Simulation summary

CaV2O5 (space group Pmmn) / Boltzmann equation in the hybrid HSE06 / off-diagonal share of the lattice thermal conductivity at 300 K in an HSE06 BTE calculation: 5.72 % / avg. phonon linewidth/frequency (300 K, BTE, HSE06): 1.83 %
Hf3MoZn2 (space group P-3m1), (01-11) surface / r2SCAN / workfunction: 3.79 eV
Ta2VO6 (space group P42/mnm) / r2SCAN / G: 95 GPa / Young's modulus: 247 GPa
Co (space group Im-3m) / r2SCAN / maximum on-site magnetic moment: 2.03 μB / μ0M: 2.04 T / abs(P(EF)): 72 % / FM stabilisation energy against the most favourable competing order: 324 meV per magnetic atom; vs measured: Co (Im-3m): ordered moment 1.7 μB (film, for Co); Co (bcc, Im-3m): saturation magnetisation 0.901 T (1.1 nm film on GaAs(001))